CdI2-type HfSe2, uniaxial strain ∥ [0001]: +2%, transverse dimensions constant
functional: rev-vdW-DF2
calculated E_g^dir: 1.447 eV
experiment: unstrained HfSe2 (1T, P-3m1): smallest direct gap = 2.02 eV (reflectivity)

monoclinic AlNbO4 in P2/c
functional: DFT-HSE06
calculated E_g^dir: 4.909 eV

trigonal Li6OTe2 in P-3m1
functional: DFT-HSE06
calculated E_g^dir: 2.377 eV

stannite Cu2ZnGeSe4
functional: PBEsol0
calculated E_g^dir: 1.567 eV
experiment: Cu2ZnGeSe4 (I-4): band gap = 1.38 eV (powder, diffuse reflectance)

monoclinic ordered Mg0.25Zn0.75S0.5Te0.5 in C2, under uniaxial strain of +1.6% in the [100] direction
functional: DFT-PBEsol
calculated E_g^dir: 1.646 eV

RbTlSe in R3m, on the lattice of RbTlS
functional: MGGAC
calculated E_g^dir: 2.153 eV

monoclinic ordered AgGaS0.5Se1.5 in C2, under biaxial strain of -0.8% in the (001) plane
functional: DD-r2SCANH
calculated E_g^dir: 1.828 eV

tetragonal GaAl2BN4 in I-42m, under 3 GPa pressure
functional: DFT (LDA)
calculated E_g^dir: 3.064 eV

rhombohedral ZnSb2Te in R3m
functional: HISS+SOC
calculated E_g^dir: 0.334 eV

Ga2SiSe in I-42d, +1% biaxial strain in the (100) plane, other dimensions held
functional: DFT-r2SCAN
calculated E_g^dir: 1.341 eV

rhombohedral ordered Cd0.25Zn0.75Se0.75Te0.25 in R3m
functional: r2SCANh
calculated E_g^dir: 1.574 eV

orthorhombic ordered In0.25Al0.75P0.25As0.75 in Pmm2, under 2 GPa pressure
functional: r2SCAN+D3(BJ)-ATM
calculated E_g^dir: 1.641 eV

rhombohedral CdAlPS in R3m
functional: DFT-HSE06
calculated E_g^dir: 2.803 eV

zinc-blende ZnS in F-43m, +1.6% biaxial strain in the (110) plane
functional: GW (G0W0 from r2SCAN)
calculated E_g^dir: 3.398 eV
experiment: unstrained ZnS (sphalerite, F-43m): band gap = 3.6 eV (at Γ)

Pb2AlNbO6 in Pmm2
functional: mBJ
calculated E_g^dir: 2.157 eV

Al7As2Sb5 in R3m, -1% uniaxial strain along [11-20]
functional: DFT (LDA)
calculated E_g^dir: 0.320 eV

orthorhombic Sr2HfS4 in Pbam
functional: DFT-r2SCAN
calculated E_g^dir: 1.865 eV

orthorhombic Sb2Se3, under biaxial strain of -2% in the (100) plane
functional: rVV10
calculated E_g^dir: 0.708 eV
experiment: unstrained Sb2Se3 (Pnma): smallest direct gap = 1.22 eV

trigonal La2CN2O2 in P-3m1
functional: DFT-HSE06
calculated E_g^dir: 5.098 eV

cubic Mg6GeO8 in Fm-3m
functional: DFT-PBEsol
calculated E_g^dir: 4.257 eV

wurtzite CdS in P63mc, +2% uniaxial strain along [11-20]
functional: DFT (LDA)
calculated E_g^dir: 0.807 eV
experiment: unstrained CdS (P63mc): band gap = 2.4 eV (bulk)

orthorhombic SrCaMgPAs in Cmc21, under 0.5 GPa pressure
functional: DFT-HSE06
calculated E_g^dir: 2.007 eV

trigonal ordered WS0.75Se1.25 in P3m1, under biaxial strain of +2.4% in the (0001) plane
functional: HSE06+D3(BJ)
calculated E_g^dir: 0.797 eV

B1 GaN, under uniaxial strain of -2% in the [001] direction
functional: rSCAN
calculated E_g^dir: 3.247 eV
experiment: unstrained GaN (hexagonal, P63mc): band gap = 3.4 eV

monoclinic In2S3 in C2/m, lattice parameters set to Sc2S3 values
functional: DFT-HSE06
calculated E_g^dir: 1.836 eV
experiment: unstrained In2S3 (β, tetragonal, spinel type, I41/amd): smallest direct gap = 2.03 eV

orthorhombic ordered Mg0.75Cd0.25O in Pmmm, uniaxial strain ∥ [100]: +1.5%, transverse dimensions constant
functional: DD-RSH-CAM
calculated E_g^dir: 5.904 eV

MgPb3S2Se2 in R3m
functional: HSEsol
calculated E_g^dir: 0.832 eV
orientationally averaged effective hole mass (harmonic average): 0.172 mₑ

GaAl2P2As in P3m1, at 1 GPa
functional: TASK
calculated E_g^dir: 2.752 eV

BaYF5 in P4/mmm, -2.25% biaxial strain in the (001) plane, other dimensions held
functional: DFT-HSE06
calculated E_g^dir: 8.864 eV

orthorhombic AlBP2 in Pmn21, uniaxial strain ∥ [001]: +2.4%, transverse dimensions constant
functional: DFT-HSE06
calculated E_g^dir: 1.478 eV

orthorhombic CdGePSb in I212121, lattice parameters set to CdGePAs values
functional: LC-ωPBE
calculated E_g^dir: 5.063 eV

Sr2AlSbO6 in I4/m
functional: DFT-HSE06
calculated E_g^dir: 4.279 eV